DFT results

PBE+D3(BJ) predicts that Sb2Te2S in R3m, No. 160 has a density of 6.195 g/cm³, a mean distance to the nearest neighbour of 2.899 Å, a lattice constant a of 4.144 Å and a lattice constant c of 28.71 Å.
PBE gives ScNi2 in Fd-3m a density of 6.519 g/cm³, a mean distance to the nearest neighbour of 2.586 Å, a lattice constant a of 6.916 Å and a mean distance from the Sc site to its 16 nearest neighbours of 2.899 Å. Measurements on ScNi2 (Fd-3m) find a = 6.906 Å (diffraction).
PBEsol predicts that delta-WN in P-6m2, No. 187 has a density of 16.26 g/cm³, a mean distance to the nearest neighbour of 2.185 Å, a lattice constant a of 2.845 Å, a lattice constant c of 2.882 Å and a shortest distance from W to another atom of 2.185 Å. Experiment gives it a density of 15940 kg/m³ (hexagonal) and a = 2.893, c = 2.826 Å (delta, hexagonal).
PBEsol gives frankdicksonite (BaF2) (remark: doubtful) a density of 4.967 g/cm³. Experimentally, it has a density of 4.89 g/cm³ (printed as specific gravity).
PBEsol gives ordered Zr0.5Ti0.5Se2 in P4/mmm, No. 123 a density of 5.808 g/cm³, a mean distance to the nearest neighbour of 2.745 Å, a lattice constant a of 4.504 Å, a lattice constant c of 6.411 Å and a mean distance from the Ti site to its 8 nearest neighbours of 2.736 Å.
PBEsol predicts that In3Ga3N2As4 in Pm, No. 6 has a density of 5.912 g/cm³, a mean distance to the nearest neighbour of 2.246 Å, a lattice constant a of 6.774 Å, a lattice constant b of 3.859 Å, a lattice constant c of 9.470 Å and a β of the conventional cell of 91.15 °.
PBE predicts that Cs2CuAlCl6 in Fm-3m, No. 225 has a density of 3.666 g/cm³, a mean distance to the nearest neighbour of 2.655 Å, a lattice constant a of 10.10 Å and a mean distance from the Cl site to its 2 nearest neighbours of 2.526 Å.
PBEsol predicts that Pb2AsTaO6 in Amm2, No. 38 has a density of 8.725 g/cm³, a mean distance to the nearest neighbour of 1.957 Å, a lattice constant a of 8.145 Å, a lattice constant b of 5.775 Å and a mean distance from the As site to its 6 nearest neighbours of 2.160 Å.